Computed values

- Ti3Hf4N7 in #12, uniaxial [010] strain of +1%: SCAN density of states within about 0.4 eV of the Fermi energy 0.371 states/eV per atom
- Cr2S3 in #148, uniaxial [0001] strain of +0.8%: LDA maximum local spin moment 2.043 μ_B, E(ε) − E(0) 0.274 meV per atom, uniaxial stress σ (positive in tension) 0.748 GPa; vs experiment: unstrained Cr2S3 (β, R-3): ordered moment 1.72 μB (for Cr, 4.2 K, Cr I site)
- SnCoNa2O4 in #12, -1% equibiaxial strain in (001): r²SCAN longest Co–X distance (X = first-shell neighbor) 2.232 Å, (001) out-of-plane strain 0.637 %
- Ni2In-type InCu2: PBE density of states within about 0.2 eV of the Fermi energy 0.180 states/eV per atom
- Ni2PdZrSi4 in #6, +4.5% equibiaxial strain in (001): PET-OMat-S (machine-learned potential) E(ε) − E(0) 21.83 meV per atom, ⟨σ∥⟩ (tension positive) 3.387 GPa
- HfSSe, free-standing 2D crystal: HSE06 electron affinity 4.93 eV
- NbCo2Ti in #123: PBEsol (remark: not the ground state) formation enthalpy -0.20 eV atom⁻¹
- RuNi in #221, at a pressure of 1.5 GPa: r²SCAN density of states within about 0.2 eV of the Fermi energy 1.021 states/eV per atom, average band velocity magnitude at EF 4.816 10⁵ m/s
- wurtzite AlN, at a pressure of 3 GPa: r2SCAN+D4 electron band mass 0.32 m_0
- ZnHg2Te3 in #5, uniaxial [100] strain of +1%: PBE (remark: doubtful) mh* (harmonic average over directions) 0.496 m_0
- Ge2C3 in R3m, -2.25% biaxial strain in the (0001) plane: LDA density of states within about 0.2 eV of the Fermi energy 0.120 states/eV per atom
- In2Pb2Se5 in #164: r2SCAN+rVV10 volume per atom 27.0 Å3/atom
- InCuO2 in #99: PBE volume per atom 13.2 Å3/atom; vs experiment: InCuO2 (R-3m): volume 13.60 Å³/atom (diffraction)
- B4 MgO: r²SCAN (remark: without LO-TO splitting) highest Γ-point phonon frequency 546 1/cm; vs experiment: MgO (rocksalt, Fm-3m): highest zone-centre phonon 401 cm⁻¹ (powder, IR absorption)
- ordered Sn0.375Ge0.625 in #156: PBE formation enthalpy 0.05 eV atom⁻¹
- GaTe, free-standing 2D crystal, +2% in-plane biaxial strain: r2SCAN+rVV10 electron affinity 3.83 eV
- Zn2GeSiN4 in #7, +2.25% equibiaxial strain in (001): PBEsol (remark: doubtful) E(ε) − E(0) 12.70 meV per atom
- Nb2TiCN2 in #156: r²SCAN density of states within about 0.2 eV of the Fermi energy 0.445 states/eV per atom
- Al2GaB2As5 in #44: r²SCAN formation enthalpy -0.21 eV atom⁻¹
- ordered Sn0.5Si0.5O2 in #65, -0.8% equibiaxial strain in (100): HSE06@PBE calculated band-gap energy 3.79 eV
- Sb, free-standing 2D crystal: LDA (remark: doubtful) work function 3.98 eV
- Ga4In4SSe7 in #156, +1.5% equibiaxial strain in (0001): r2SCAN+D3(BJ) (0001) out-of-plane strain -0.908 %
- YLaN2 in #2: WC volume per atom 16.4 Å3/atom
- olivine MgLiPO4: PBE (remark: doubtful: it includes the strain energy of another functional's geometry) formation enthalpy -2.57 eV atom⁻¹